r2SCAN gives HgZn7S6Te2 (P3m1) (+3% biaxial strain in the (0001) plane) a lattice constant a of 4.101 Å, a unit-cell parameter c of 25.74 Å, a crystallographic density D$_x$ of 4.898 g/cm^3, an average distance from each atom to its closest neighbor of 2.398 Å, a min. Te–1NN distance of 2.581 Å and a largest Te–ligand distance in the first coordination shell of 2.646 Å.
r2SCAN gives ordered PbSe$_{0.5}$Te$_{0.5}$ (R$\bar{3}$m) (-1.5% biaxial strain in the (0001) plane) a lattice constant a of 4.427 Å, a unit-cell parameter c of 44.68 Å, a crystallographic density D$_x$ of 8.158 g/cm^3, an average distance from each atom to its closest neighbor of 3.144 Å, a min. Te–1NN distance of 3.229 Å and a largest Te–ligand distance in the first coordination shell of 3.233 Å.
r2SCAN predicts that Sr2NiGe (R3m) has a lattice constant a of 4.222 Å, a unit-cell parameter c of 24.62 Å, a crystallographic density D$_x$ of 4.018 g/cm^3 and an average distance from each atom to its closest neighbor of 2.806 Å.
r2SCAN predicts that VRh (Cmmm) (+1.5% biaxial strain in the (100) plane) has a lattice constant a of 5.659 Å, a length of lattice vector b of 6.792 Å, a unit-cell parameter c of 2.830 Å, a crystallographic density D$_x$ of 9.395 g/cm^3, an average distance from each atom to its closest neighbor of 2.482 Å and a min. V–1NN distance of 2.324 Å.
r2SCAN predicts that Al$_3$In$_2$As$_3$P$_2$ (R3m) has a lattice constant a of 4.081 Å, a unit-cell parameter c of 49.90 Å, a crystallographic density D$_x$ of 4.135 g/cm^3, an average distance from each atom to its closest neighbor of 2.437 Å, a min. As–1NN distance of 2.461 Å and a largest As–ligand distance in the first coordination shell of 2.639 Å.
r2SCAN predicts that HfZrN2O (I4mm) (+1.5% uniaxial strain along [110]) has a lattice constant a of 4.029 Å, a unit-cell parameter c of 10.86 Å, a crystallographic density D$_x$ of 5.909 g/cm^3, an average distance from each atom to its closest neighbor of 2.025 Å, a min. Hf–1NN distance of 1.934 Å and a largest Hf–ligand distance in the first coordination shell of 2.146 Å.
r2SCAN gives AlGa$_3$PSb$_3$ (Pmm2) a lattice constant a of 4.220 Å, a length of lattice vector b of 4.228 Å, a unit-cell parameter c of 11.93 Å, a crystallographic density D$_x$ of 4.936 g/cm^3 and an average distance from each atom to its closest neighbor of 2.563 Å.
r2SCAN gives MgZnO2 (P4/mmm) a lattice constant a of 3.001 Å, a unit-cell parameter c of 4.234 Å, a crystallographic density D$_x$ of 5.300 g/cm^3, an average distance from each atom to its closest neighbor of 2.117 Å, a min. O–1NN distance of 2.117 Å and a largest O–ligand distance in the first coordination shell of 2.122 Å.
r2SCAN gives Cd$_2$MgO$_3$ (P$\bar{3}$m1) (-0.75% biaxial strain in the (0001) plane) a lattice constant a of 3.178 Å, a unit-cell parameter c of 8.074 Å, a crystallographic density D$_x$ of 6.987 g/cm^3, an average distance from each atom to its closest neighbor of 2.242 Å, a min. Mg–1NN distance of 2.156 Å and a largest Mg–ligand distance in the first coordination shell of 2.156 Å.
r2SCAN gives AlIn$_3$N$_3$P (P3m1) a lattice constant a of 3.619 Å, a unit-cell parameter c of 11.71 Å, a crystallographic density D$_x$ of 5.555 g/cm^3 and an average distance from each atom to its closest neighbor of 2.112 Å.
r2SCAN predicts that TiMg (P$\bar{6}$m2) has a lattice constant a of 3.028 Å, a unit-cell parameter c of 14.71 Å, a crystallographic density D$_x$ of 3.079 g/cm^3 and an average distance from each atom to its closest neighbor of 2.925 Å.
r2SCAN gives AlRu$_2$Mo (P4/mmm) a lattice constant a of 2.978 Å, a unit-cell parameter c of 6.286 Å, a crystallographic density D$_x$ of 9.686 g/cm^3 and an average distance from each atom to its closest neighbor of 2.606 Å.
r2SCAN gives Zn$_3$PI$_3$ (Pm) (-1.2% uniaxial strain along [100]) a lattice constant a of 6.832 Å, a length of lattice vector b of 4.145 Å, a unit-cell parameter c of 7.366 Å, a crystallographic density D$_x$ of 4.838 g/cm^3, an average distance from each atom to its closest neighbor of 2.468 Å and a min. Zn–1NN distance of 2.292 Å. Experimentally, unstrained Zn3PI3 (disordered defect zincblende, F-43m) has a density of 4.87 g/cm³.
PBEsol gives SnGeSSe (Pmmn) (at 1.5 GPa) a lattice constant a of 3.954 Å, a length of lattice vector b of 5.611 Å, a unit-cell parameter c of 7.965 Å, a crystallographic density D$_x$ of 5.683 g/cm^3, an average distance from each atom to its closest neighbor of 2.733 Å and a min. Se–1NN distance of 2.786 Å.
HSE06 predicts that Ga$_2$Te$_5$ (I4/m) has a lattice constant a of 8.122 Å, a unit-cell parameter c of 6.922 Å, a crystallographic density D$_x$ of 5.655 g/cm^3, an average distance from each atom to its closest neighbor of 2.700 Å, a min. Ga–1NN distance of 2.648 Å and a largest Ga–ligand distance in the first coordination shell of 2.648 Å. Experimentally, it has a = 7.913, c = 6.848 Å (tetragonal) and a density of 5.85 g/cm³ (tetragonal).
HSE06 gives PdK$_2$C$_2$ (P$\bar{3}$m1) a lattice constant a of 5.157 Å, a unit-cell parameter c of 5.274 Å, a crystallographic density D$_x$ of 2.852 g/cm^3 and an average distance from each atom to its closest neighbor of 2.114 Å. Experiment gives it a = 5.106 Å (298 K, neutron powder diffraction).
r2SCAN predicts that ordered Hf$_{0.5}$Ti$_{0.5}$S$_2$ (Pmn2$_1$) has a lattice constant a of 4.935 Å, a length of lattice vector b of 5.021 Å, a unit-cell parameter c of 10.80 Å, a crystallographic density D$_x$ of 4.400 g/cm^3 and an average distance from each atom to its closest neighbor of 2.359 Å.
r2SCAN predicts that GaCu$_2$Zr (Fm$\bar{3}$m) (-1.5% uniaxial strain along [111]) has a lattice constant a of 6.168 Å, a crystallographic density D$_x$ of 8.153 g/cm^3, an average distance from each atom to its closest neighbor of 2.624 Å, a min. Zr–1NN distance of 2.660 Å, a largest Zr–ligand distance in the first coordination shell of 2.675 Å and an average lateral strain of 0.460 %.
r2SCAN predicts that AlIn$_5$P$_4$Sb$_2$ (P3m1) has a lattice constant a of 4.270 Å, a unit-cell parameter c of 21.08 Å, a crystallographic density D$_x$ of 4.831 g/cm^3 and an average distance from each atom to its closest neighbor of 2.571 Å.
r2SCAN gives AuKS$_2$ (Pmmm) a lattice constant a of 3.523 Å, a length of lattice vector b of 4.454 Å, a unit-cell parameter c of 6.679 Å, a crystallographic density D$_x$ of 4.756 g/cm^3 and an average distance from each atom to its closest neighbor of 2.607 Å.
r2SCAN predicts that GaAl3N4 (C2/m) (at 4 GPa) has a lattice constant a of 9.534 Å, a length of lattice vector b of 2.874 Å, a unit-cell parameter c of 4.980 Å, a crystallographic density D$_x$ of 5.108 g/cm^3, an average distance from each atom to its closest neighbor of 2.015 Å and a min. Ga–1NN distance of 2.061 Å.
r2SCAN predicts that CuKCl$_2$ (R$\bar{3}$m) (+1% biaxial strain in the (0001) plane) has a lattice constant a of 4.821 Å, a unit-cell parameter c of 21.32 Å, a crystallographic density D$_x$ of 2.015 g/cm^3, an average distance from each atom to its closest neighbor of 2.355 Å, a min. Cu–1NN distance of 2.092 Å and a largest Cu–ligand distance in the first coordination shell of 2.092 Å.
r2SCAN+D3(BJ) predicts that SiP (R3m) (at 1 GPa) has a lattice constant a of 3.493 Å, a unit-cell parameter c of 22.34 Å, a crystallographic density D$_x$ of 2.493 g/cm^3, an average distance from each atom to its closest neighbor of 2.248 Å, a min. P–1NN distance of 2.248 Å and a largest P–ligand distance in the first coordination shell of 2.249 Å. Experiment gives SiP (Cmc21) at ambient pressure a density of 2.4 g/cm³ (powder).
HSE06 predicts that ramsdellite-type TiO$_2$ has a lattice constant a of 9.428 Å, a length of lattice vector b of 2.954 Å, a unit-cell parameter c of 4.893 Å, a crystallographic density D$_x$ of 3.893 g/cm^3, an average distance from each atom to its closest neighbor of 1.884 Å and a min. Ti–1NN distance of 1.877 Å. As measured, it has a = 9.459, b = 2.958, c = 4.902 Å (diffraction, on the paper's own axes) and a density of 3.87 g/cm³ (TiO2-R (ramsdellite)).